luzonite-type Ga3InP4 (P-43m) by PBEsol => calculated smallest direct gap 1.168 eV
Cs2Au2I3Cl3 (Fmm2), ε = +2.4% along [001], all other strain components zero by PBE => energy relative to the unstrained cell 1.090 meV/atom, uniaxial stress, positive in tension 0.380 GPa
HfWSe5 (I4mm), at 1 GPa by PBEsol => calculated band gap 0.00 eV
Ti (Im-3m) by PBE => density 4.605 g/cm³, mean distance to the nearest neighbour 2.820 Å, lattice constant a 3.256 Å, mean distance from the Ti site to its 8 nearest neighbours 2.820 Å; vs expt.: density = 4.32 g/cm³ (β, high-temperature phase, measurement temperature unclear), a = 3.307 Å (beta, bcc (W type), above 900 C)
BiAlPAs (R3m) by PET-OMat-S (machine-learned potential) => volume 27.9 Å³ per atom
rock salt CsBr, -4.5% (001) biaxial strain by PBE => energy relative to the unstrained cell 20.67 meV/atom, mean in-plane stress, positive in tension -1.675 GPa
CuAu-ordered AgInSe2 (P-4m2) by optB88-vdW => elastic constant C44 11.69 GPa, Poisson's ratio (Hill average) 0.397, longitudinal speed of sound in a polycrystal 3.326 km/s, transverse speed of sound in a polycrystal 1.377 km/s, elastic Debye temperature 150.7 K; vs expt.: AgInSe2 (I-42d): longitudinal speed of sound = 3.3 km/s (by ultrasonic resonance interference, on a polycrystal); AgInSe2 (chalcopyrite, I-42d): Debye temperature = 138 K (single crystal); AgInSe2 (tetragonal chalcopyrite, I-42d): transverse speed of sound = 1.515 km/s (ceramic, ultrasonic resonance interference)
HoNiSb (F-43m) by HSE03 => magnetic moment 1.24 μB per atom
WC-type CrC (P-6m2), -3% biaxial strain in the (0001) plane by PBEsol => lattice constant a 2.592 Å, lattice constant c 2.644 Å, density 6.908 g/cm³, mean distance to the nearest neighbour 1.997 Å, shortest distance from Cr to its first shell of neighbours 1.997 Å, longest distance from Cr to its first shell of neighbours 1.997 Å
Ti2SiGe (Pmmm) by PBEsol => longest distance from Ti to its first shell of neighbours 2.876 Å
trigonal Mg3As2 by PBE+D3 => lowest optical phonon at the zone centre (negative if imaginary) 109.4 cm⁻¹
CrTa (Cmmm) by PBE => density 12.83 g/cm³, mean distance to the nearest neighbour 2.616 Å, lattice constant a 3.152 Å, lattice constant b 4.581 Å, lattice constant c 4.177 Å, mean distance from the Cr site to its 12 nearest neighbours 2.832 Å
In3NP2 (Pm), -2.4% (001) biaxial strain by PET-OMat-S (machine-learned potential) => energy relative to the unstrained cell 12.43 meV/atom, mean in-plane stress, positive in tension -3.759 GPa
Nd2O3 (P-3m1) by rigid-ion Morse (force field) => volume 15.7 Å³ per atom; vs expt.: Nd2O3 (P321): volume = 15.35 Å³/atom (diffraction)
W2Mo (Fmmm), ε = +3% along [100], all other strain components zero by PBE => mean distance to the nearest neighbour 2.773 Å, shortest distance from W to its first shell of neighbours 2.773 Å, longest distance from W to its first shell of neighbours 2.785 Å
Li4SrS2Br2 (P4/mmm) by PBE => volume 23.9 Å³ per atom
ZrSiO4 (P4/nbm), strained +4.5% in shear between [100] and [001] by PBEsol (remark: doubtful) => electron effective mass 1.93 electron masses
zinc blende AlAs, +1.6% (110) biaxial strain by r2SCAN => volume 23.4 Å³ per atom; vs expt.: unstrained AlAs (F-43m): volume = 22.67 Å³/atom (diffraction)
NaGe3P3 (Pmc2_1) by PBEsol => calculated smallest direct gap 1.351 eV
Na3HI2 (P4/mmm) by LDA => calculated smallest direct gap 3.658 eV
TaSi4Ge5 (I-4m2) by PBEsol => formation energy 0.31 eV per atom
B3Sb2As (Imm2), +0.75% (001) biaxial strain by LDA => volume 16.2 Å³ per atom
B3 ZnO by PBEsol (remark: doubtful) => mean electronic relative permittivity 6.388, long-wavelength refractive index (mean over directions) 2.527; vs expt.: ZnO (P63mc): electronic permittivity = 3.7, refractive index = 2.01 (at 633 nm)
ZrCo2Sn (Fm-3m), in the unit cell of TiCo2Sn by PBEsol => magnetic moment 0.47 μB per atom; vs expt.: unstrained ZrCo2Sn (Fm-3m): saturation moment per atom = 0.378 μB (at 4.2 or 5 K)
MgZnO2 (P3m1), -0.8% (0001) biaxial strain by HSE06@PBE => calculated band gap 3.30 eV; vs expt.: Mg0.5Zn0.5O (alloy): band gap = 4.5 eV (film)
Sc5InN6 (P4/mmm) by r2SCAN => shear modulus (Hill average) 151.2 GPa, Young's modulus (Hill average) 363.0 GPa, elastic constant C11 426.8 GPa, elastic constant C12 80.24 GPa, elastic constant C13 111.8 GPa
CaNiSi2O6 (C2/c), -2% uniaxial strain along [001] by r2SCAN => largest spin moment on one atom 1.711 μB
GeSiO4 (Cc), +1.6% (001) biaxial strain, out-of-plane dimension fixed by revPBE => calculated band gap 4.01 eV
LuAl3O6 (R3) by LDA => electron effective mass 0.40 electron masses
TiReGe (P-62m) by PBE => formation energy -0.45 eV per atom
Na2H (P-3m1) by r2SCAN => volume 21.0 Å³ per atom
Pb2HfNbO6 (I4mm), at 5 GPa by PBEsol => density of states within about 0.2 eV of the Fermi level 0.408 states/eV per atom